* TiCo2Al2 (#139): PBE lowest optical phonon at the zone centre (negative if imaginary) 157.6 cm⁻¹
* Cs3ZnBr5 (I4/mcm), -1.5% biaxial strain in the (001) plane: LDA (remark: doubtful) hole mass (harmonic mean over directions) 2.071 m_e
* AlSiGeTaO8 (#119), biaxially strained by -0.5% in the (001) plane: LDA mean electron effective mass 0.91 electron masses
* Os (P63/mmc): PBE density of states within about 0.2 eV of the Fermi level 0.599 states/eV per atom, mean Fermi velocity 7.898 10⁵ m/s
* HgZnS2 (#3), ε_[001] = -1.2%, uniaxial: PBEsol lattice constant a 6.846 Å, lattice constant b 3.912 Å, lattice constant c 8.847 Å, density 6.940 g/cm³, mean distance to the nearest neighbour 2.376 Å, shortest distance from S to its first shell of neighbours 2.291 Å
* BiVO3 (#160): PBE net magnetic moment 0.4 μB per atom
* In2GaAlP4 (#82), (100) in-plane biaxial strain of +2%, no out-of-plane cell relaxation: PBEsol mean distance to the nearest neighbour 2.441 Å, shortest distance from Ga to its first shell of neighbours 2.397 Å, longest distance from Ga to its first shell of neighbours 2.398 Å
* TiAl3N4 (#215): WC density of states within about 0.2 eV of the Fermi level 0.460 states/eV per atom
* IrCo3 (#187), biaxially strained by +2% in the (0001) plane: WC density of states within about 0.2 eV of the Fermi level 1.322 states/eV per atom, mean Fermi velocity 2.529 10⁵ m/s, spin polarisation near the Fermi level 0.85 %, largest spin moment on one atom 1.712 μB
* Pd2AgAu (Fm-3m): PBEsol bulk modulus 169 GPa
* ZrHf3O8 (C222): PBE mean electron effective mass 0.62 electron masses
* Mg4Hf2SiGeN8 (#1): PBEsol mean electron effective mass 0.32 electron masses
* WMoS2Se2, sheet, +0.8% biaxial strain in its plane: PBE lowest optical phonon at the zone centre (negative if imaginary) 62.12 cm⁻¹
* Mo3ZnN (#221): PBE density of states within about 0.2 eV of the Fermi level 0.683 states/eV per atom
* Cd4Zn3Te7 (#44): PET-OMAD-S+D3(BJ) (machine-learned potential) formation energy -0.3 eV per atom
* NaMoSe3 (#221): LDA bulk modulus 79 GPa
* Ni8GeSi7 (#146): SevenNet-l3i5 (machine-learned potential) bulk modulus 173 GPa
* BaPd2P2 (#123): r2SCAN formation energy -0.9 eV per atom
* spinel cadmium gallium oxide: PBE shear modulus (Hill average) 54.08 GPa, Young's modulus (Hill average) 145.3 GPa, elastic constant C11 192.0 GPa, elastic constant C12 135.4 GPa, elastic constant C44 83.26 GPa
* BaCa2Ti3O9 (#65): PBEsol mean electron effective mass 0.54 electron masses
* SbI3 (P63), -3.6% uniaxial strain along [11-20]: rev-vdW-DF2 computed band gap 1.2 eV [experiment: unstrained SbI3 (R-3): band gap 2.1 eV (single crystal, 295 K, optical absorption)]
* Pb2Nb2O7 pyrochlore: HSE06@PBE computed smallest direct gap 2.668 eV
* CdSnO2 (#11): LDA computed band gap 0.5 eV
* TaNbC2 (#166): PBE (remark: without LO-TO splitting) highest zone-center phonon frequency 653 cm⁻¹
* Al6Se7 (P21/m), on the lattice of In6Se7: PBE computed smallest direct gap 0.494 eV
* MgCdCl4, 2D sheet, uniaxial strain εyy = +1%, y in-plane and ⊥ shortest lattice vector: PBE+D3(BJ) electron affinity 3.5 eV
* MnCoNiPb (#216): rVV10 computed band gap 0.0 eV
* Fe2SbCl, 2D sheet: PBEsol (remark: doubtful) work function 4.9 eV
* MoPt2-type VNi2, biaxially strained by +0.75% in the (010) plane: PBEsol density of states within about 0.2 eV of the Fermi level 0.864 states/eV per atom, mean Fermi velocity 3.416 10⁵ m/s, energy relative to the unstrained cell 0.781 meV/atom, mean in-plane stress, positive in tension 1.517 GPa
* PdPt (#123), constrained to the NiPt lattice: PBE density of states within about 0.2 eV of the Fermi level 1.322 states/eV per atom, mean Fermi velocity 4.380 10⁵ m/s
* MgZn3O4 (#156), biaxially strained by -0.8% in the (0001) plane: r2SCAN hole mass (harmonic mean over directions) 0.779 m_e, energy relative to the unstrained cell 0.957 meV/atom, mean in-plane stress, positive in tension -1.683 GPa
* Sc2GaB3N6 (Cm): optB88-vdW formation energy -1.0 eV per atom